First-principles data

At the SCAN+rVV10 level, Mo3As2P [P-62c] shows a volume of 15.3 Å³ per atom.
Experiment gives LaRbSe2 (R-3m) a volume of 33.60 Å³/atom (153 K, diffraction). According to DFT-PBEsol, LaRbSe2 [P-3m1, No. 164] has a volume of 33.5 Å³ per atom.
At the hybrid DFT (HSE06) level, Al2Bi5In4P [P3m1, No. 156] shows a computed band gap of 0.00 eV.
At the DFT-PBEsol level, PbSiSnSr2 [Pm, No. 6] (ε_biax = -1.2% in the (010) plane) shows a density of states within about 0.2 eV of the Fermi level of 0.374 states/eV per atom, an energy relative to the unstrained cell of 2.441 meV/atom and a mean in-plane stress, positive in tension of -1.144 GPa.
At the DFT (r2SCAN) level, Ba2RuSe6Sr [R-3, No. 148] (remark: doubtful) shows a lowest optical phonon at the zone centre (negative if imaginary) of -56.88 cm⁻¹.
According to DFT-PBEsol, ClO3ScSr2 [P4/nmm, No. 129] has an elastic constant C13 of 43.82 GPa, an elastic constant C33 of 110.4 GPa, an elastic constant C44 of 39.36 GPa, a Poisson's ratio (Hill average) of 0.258, a longitudinal speed of sound in a polycrystal of 5.685 km/s and a transverse speed of sound in a polycrystal of 3.245 km/s.
According to DFT (r2SCAN), Cd4SSe3 [P-43m, No. 215] has a density of 5.325 g/cm³, a mean distance to the nearest neighbour of 2.599 Å, a lattice constant a of 6.074 Å, a mean distance from S to its 4 nearest neighbours of 2.567 Å and a mean distance from Se to its 4 nearest neighbours of 2.652 Å.
In the lab, unstrained Si (Fd-3m) shows a volume of 20.02 Å³/atom (diffraction). At the DFT (LDA) level, hexagonal diamond Si (+1% [0001] uniaxial strain) shows a volume of 19.7 Å³ per atom.
At the LC-ωPBE level, SSeTlY [P-6m2, No. 187] (-1.2% [0001] uniaxial strain) shows a lowest optical phonon at the zone centre (negative if imaginary) of 34.56 cm⁻¹.
At the DFT-PBEsol level, BrH2I3Tl2 [Fmm2, No. 42] (ε_biax = +1% in the (001) plane) shows a lowest optical phonon at the zone centre (negative if imaginary) of 19.04 cm⁻¹.
At the hybrid DFT (HSE06) level, wurtz-stannite Ag2CdS4Si (sheared by +2.4% between the [010] and [100] axes) shows a lowest optical phonon at the zone centre (negative if imaginary) of 35.09 cm⁻¹.
At the DFT (r2SCAN) level, B2NP [P3m1, No. 156] (+3% biaxial strain in (10-10), no Poisson relaxation) (remark: without LO-TO splitting) shows a top optical phonon of 914 cm⁻¹.
According to DFT-PBEsol, Ba3La [Pmm2] (remark: doubtful) has a mean Fermi velocity of 1.999 10⁵ m/s.
At the optB88-vdW level, Cr2Rh9W [P-3m1, No. 164] shows a density of states within about 0.4 eV of the Fermi level of 0.959 states/eV per atom, a spin polarisation near the Fermi level of 32.49 % and a largest spin moment on one atom of 2.084 μB.
According to HSE06+D3, At2HLu [P6_3/mmc, No. 194] has a computed band gap of 3.31 eV.
At the DFT-PBEsol level, TlGa2AlAs4 [I-42m] shows an elastic constant C44 of 45.55 GPa, a Poisson's ratio (Hill average) of 0.264, a longitudinal speed of sound in a polycrystal of 4.375 km/s, a transverse speed of sound in a polycrystal of 2.476 km/s and an elastic Debye temperature of 282.8 K.
At the MACE-MPA-0 (machine-learned potential) level, BClLa2 [R-3m, No. 166] shows a volume of 25.8 Å³ per atom.
At the DFT (LDA) level, Cl4NRe [I4, No. 79] (at 6 gigapascals) shows a computed band gap of 0.56 eV.
At the DFT (LDA) level, HfIr3 [Pm-3m] shows a lowest optical phonon at the zone centre (negative if imaginary) of 138.1 cm⁻¹.
According to r²SCAN+D3(BJ), K2NaO8V [I-42m, No. 121] (remark: doubtful: the cell and its end members may not have kept one structure) has an energy of mixing from K3VO8 and Na3VO8 in the I-42m structure of 24.39 meV/atom.
According to hybrid DFT (HSE06), χ-Co3W (-3% biaxial strain in (0001), no Poisson relaxation) has a density of states within about 0.2 eV of the Fermi level of 0.189 states/eV per atom, a spin polarisation near the Fermi level of -19.85 % and a largest spin moment on one atom of 1.110 μB.
According to TPSSh, La2O5Se [Aem2, No. 39] (at 2 gigapascals) has a computed smallest direct gap of 4.444 eV.
According to HSE06+D3, N2O2Pt [R-3m, No. 166] (ε_biax = +1.5% in the (0001) plane) has a computed band gap of 3.15 eV.
According to DFT-PBEsol, BiLaNa2S4 [P2/m, No. 10] (+1.5% [100] uniaxial strain) has a volume of 24.3 Å³ per atom.